{"formula": "monoclinic C6Cl2N4S2", "sg": "P2_1/c", "xc": "rVV10", "mean electron effective mass [m_e]": 1.78}
{"formula": "monoclinic Hf2PtNiSi4", "sg": "Pm", "case": "-0.75% (001) biaxial strain", "xc": "AM05", "volume [Å³/atom]": 14.4}
{"formula": "tetragonal Ir2CuAl", "sg": "P4/mmm", "xc": "PBEsol", "density [g/cm³]": 15.12, "mean distance to the nearest neighbour [Å]": 2.568, "lattice constant a [Å]": 4.196, "lattice constant c [Å]": 2.962, "mean distance from the Ir site to its 8 nearest neighbours [Å]": 2.568}
{"formula": "CaZnSn", "sg": "P63/mmc", "xc": "PBEsol", "density of states within about 0.2 eV of the Fermi level [states/eV per atom]": 0.228}
{"formula": "cubic silicon disulfide", "sg": "Pa-3", "xc": "LDA", "volume [Å³/atom]": 15.4, "lab value": "SiS2 (I-42d): volume = 21.34 Å³/atom (diffraction)"}
{"formula": "Pd2Pt6In", "sg": "Imm2", "case": "+2.25% biaxial strain in the (100) plane", "xc": "HSE06", "density of states within about 0.2 eV of the Fermi level [states/eV per atom]": 0.652, "energy relative to the unstrained cell [meV/atom]": 4.828, "mean in-plane stress, positive in tension [GPa]": 2.543}
{"formula": "Ta9Ir", "sg": "C2/m", "case": "+1% uniaxial strain along [010]", "xc": "SevenNet-l3i5 (machine-learned potential)", "energy relative to the unstrained cell [meV/atom]": 0.515, "uniaxial stress, positive in tension [GPa]": 0.929}
{"formula": "Mo4RhPt2Ni", "sg": "Amm2", "xc": "MACE-MPA-0 (machine-learned potential)", "volume [Å³/atom]": 14.7}
{"formula": "rhombohedral Sr2AuP", "sg": "R3m", "xc": "r2SCAN", "volume [Å³/atom]": 31.9}
{"formula": "AsS", "sg": "C2/c", "case": "at 4.5 GPa", "xc": "rev-vdW-DF2", "volume [Å³/atom]": 20.7, "lab value": "AsS (P21/c) at ambient pressure: volume = 24.98 Å³/atom (diffraction)"}
{"formula": "trigonal TiMoTaO6", "sg": "P-31c", "xc": "r2SCAN", "lattice constant a [Å]": 5.130, "lattice constant c [Å]": 8.902, "density [g/cm³]": 6.888, "mean distance to the nearest neighbour [Å]": 1.991}
{"formula": "orthorhombic CsAu2As", "sg": "Cmcm", "xc": "PBEsol", "volume [Å³/atom]": 32.4}
{"formula": "trigonal Ti2SnSe6", "sg": "P-31m", "case": "lattice fixed to that of Hf2SnSe6", "xc": "rev-vdW-DF2", "density of states within about 0.2 eV of the Fermi level [states/eV per atom]": 0.500, "shear modulus (Hill average) [GPa]": 4.89, "Young's modulus (Hill average) [GPa]": 13.29, "elastic constant C11 [GPa]": 42.28, "elastic constant C12 [GPa]": 32.31, "elastic constant C13 [GPa]": 12.35}
{"formula": "trigonal Ga7AlS8", "sg": "P3m1", "xc": "rVV10", "bulk modulus [GPa]": 36}
{"formula": "Cs2TaOCl5", "sg": "I4mm", "xc": "LDA", "formation energy [eV/atom]": -2.31}
{"formula": "orthorhombic RhCoNi2Al4", "sg": "Amm2", "xc": "HSE06", "remark": "doubtful: it includes the strain energy of another functional's geometry", "formation energy [eV/atom]": -0.85}
{"formula": "TaWCo3Al3", "sg": "Pmm2", "xc": "PBEsol", "density of states within about 0.2 eV of the Fermi level [states/eV per atom]": 0.838, "spin polarisation near the Fermi level [%]": -1.76, "largest spin moment on one atom [μB]": 0.389, "magnetocrystalline anisotropy (positive for an easy axis) [meV/atom]": -0.015, "magnetocrystalline anisotropy per volume (positive for an easy axis) [MJ/m³]": -0.178, "orbital moment of the most magnetic element [μB]": 0.014}
{"formula": "Ni3Pt4Cu", "sg": "P4/mmm", "case": "+3% uniaxial strain along [001], other dimensions held", "xc": "r2SCAN", "density of states within about 0.2 eV of the Fermi level [states/eV per atom]": 0.917, "spin polarisation near the Fermi level [%]": -59.44, "largest spin moment on one atom [μB]": 1.034}
{"formula": "tetragonal Mg2CdTe3", "sg": "I4/mmm", "xc": "PBEsol", "formation energy [eV/atom]": -0.63}
{"formula": "L12 ScPd3", "xc": "HSE06", "theoretical band gap [eV]": 0.00}
{"formula": "tetragonal ZrMoSi", "sg": "I4/mmm", "xc": "TM", "theoretical band gap [eV]": 0.00}
{"formula": "monoclinic VW3S4Te4", "sg": "Pm", "xc": "PBEsol+DMFT", "largest lasting moment of a d shell in the paramagnet [μB]": 0.419, "largest instantaneous moment of a d shell [μB]": 1.885, "mass enhancement of the quasiparticles": 1.221}
{"formula": "monoclinic C6H18Si2Se", "sg": "C2/c", "xc": "r2SCAN+rVV10", "mean electron effective mass [m_e]": 0.49}
{"formula": "tetragonal Ag3BiSe4", "sg": "I-42m", "case": "+2.4% (001) biaxial strain", "xc": "HSE06", "theoretical band gap [eV]": 0.00}
{"formula": "tetragonal CsAgCdS2", "sg": "I-4m2", "xc": "PBEsol", "theoretical smallest direct gap [eV]": 0.969, "lab value": "CsAgCdS2 (alloy, I4/mmm): band gap = 2.42 eV (diffuse reflectance)"}
{"formula": "cubic Ba2BiTaO6", "xc": "MGGAC", "hole mass (harmonic mean over directions) [m_e]": 0.363}
{"formula": "tetragonal WAl8", "sg": "I4/mmm", "case": "+2% (001) biaxial strain", "xc": "r2SCAN", "volume [Å³/atom]": 15.9}
{"formula": "Fe8Au", "sg": "Immm", "case": "no spin", "xc": "WC", "remark": "doubtful: the cells may differ in a second way, such as a distortion that only some of them made, so their differences needn't come from the stated change", "density of states within about 0.4 eV of the Fermi level [states/eV per atom]": 1.530}
{"formula": "trigonal TiMnTe4", "sg": "P-3m1", "case": "-1.5% (0001) biaxial strain", "xc": "HSE06", "net magnetic moment [μB/atom]": 0.54}
{"formula": "Zn4SeSTe2", "sg": "Aem2", "xc": "HSE06", "formation energy [eV/atom]": -0.74}
{"formula": "cubic CaCuBi", "sg": "F-43m", "xc": "PET-OMat-S (machine-learned potential)", "remark": "without LO-TO splitting", "highest zone-center phonon frequency [cm-1]": 179}
{"formula": "PtSSe", "sg": "P63mc", "xc": "LDA", "volume [Å³/atom]": 19.2}